Simulation summary

compound	space group	system	functional	remark	result	experiment
Ca4H6BrCl	C2/m	-3% uniaxial strain along [010]	HSE06	-	calculated minimum direct band gap 2.845 eV; strain energy per atom 3.078 meV per atom; uniaxial tensile stress (negative in compression) -2.103 GPa	-
MgCd₃Zn₂Se₆	Cm	(001) biaxial strain, ε∥ = -1.5%, ε⊥ = 0	r2SCAN	-	reciprocal of the direction-averaged inverse hole effective mass 0.373 m_0; strain energy per atom 5.004 meV per atom; average in-plane stress (σxx + σyy)/2 (tensile > 0) -1.914 GPa	-
Pd₈Ni₃Pt	P1	-	optPBE-vdW	-	net magnetization 0.44 Bohr magnetons per atom	-
chalcopyrite cadmium germanium arsenide	-	under 1 GPa pressure	HSE06	-	calculated minimum direct band gap 0.572 eV	CdGeAs2 (I-42d) at ambient pressure: band gap = 0.53 eV
Cu₈GaGe₂	Immm	in the unit cell of Ni₈GaGe₂	r2SCAN	-	D(E) averaged from about 0.4 eV below to about 0.4 eV above EF 0.248 states/eV per atom	-
MnRu5	Amm2	-	BEEF-vdW	-	D(E) averaged from about 0.2 eV below to about 0.2 eV above EF 0.933 states/eV per atom	-
CdCoF₅	Immm	shear strain of +1.2% between the [010] and [001] directions	vdW-DF-cx	-	net magnetization 0.50 Bohr magnetons per atom	-
FePtAl	P6₃/mmc	-	vdW-DF-cx	-	V/N 13.8 A^3/atom	-
M-yttrium niobate	-	shear strain of +1.12% between the [100] and [010] directions	LDA	-	calculated minimum direct band gap 3.741 eV	unstrained YNbO4 (monoclinic fergusonite, C2/c): band gap = 4.55 eV (powder, UV-vis diffuse reflectance)
Ge₂S₃H₂	R3̄	+0.75% biaxial strain parallel to (0001)	GW (G0W0@r2SCAN)	-	calculated minimum direct band gap 4.748 eV	-
Ag₃Sn₂Sb	P4/mmm	in the unit cell of Cu₃Sn₂Sb	r2SCAN	doubtful	refractive index at a wavelength of 589 nm 2.184	-
ScCu₄P₂	P4₂/mnm	-	PBEsol	-	formation enthalpy -0.54 eV/atom	-
BNH₅Br	Cmc2₁	-	rev-vdW-DF2	-	effective mass of electrons 1.08 m_0	-
MgZnSSe	Pm	+0.8% biaxial strain in the (001) plane	DD-r2SCANH	-	calculated minimum direct band gap 3.750 eV	-
Pt7Ni5	Pmm2	+1% biaxial strain in the (010) plane	HSE06	-	calculated band gap 0.00 eV	-
AgBi3O6	P2/m	on the lattice of CuBi3O6	optB88-vdW+U	doubtful	effective mass of electrons 1.24 m_0	-
Cu₃Al₅	Pmmm	-	MACE-MPA-0 (machine-learned potential)	-	V/N 14.2 A^3/atom	-
ordered Hf₀.₁₂₅Zr₀.₁₂₅Ti₀.₇₅N	Fmmm	-	MS2	-	D(E) averaged from about 0.4 eV below to about 0.4 eV above EF 0.392 states/eV per atom	-
yttrium trihydride	Pmmn	-	r2SCAN	-	reciprocal of the direction-averaged inverse hole effective mass 0.464 m_0	-
L12 NbRu₃	-	[110] axis strained uniaxially by +1.2%	PBEsol	-	D(E) averaged from about 0.2 eV below to about 0.2 eV above EF 1.119 states/eV per atom; mean Fermi velocity ⟨vF⟩ 4.765 10⁵ m/s; uniaxial tensile stress (negative in compression) 3.990 GPa	-
Pd₈AuGe₂	C2/m	+3% biaxial strain parallel to (001)	r2SCAN	-	D(E) averaged from about 0.4 eV below to about 0.4 eV above EF 0.442 states/eV per atom; strain energy per atom 13.72 meV per atom; average in-plane stress (σxx + σyy)/2 (tensile > 0) 4.349 GPa	-
YbSb₂O₄I	P4/mmm	-	r2SCAN	-	formation enthalpy -1.92 eV/atom	-
carbon diselenide	P4₂/mnm	under 3 GPa pressure	rVV10	-	V/N 24.0 A^3/atom	-
TaPt₆Ge	P4/mmm	-	HSE06	-	formation enthalpy -0.59 eV/atom	-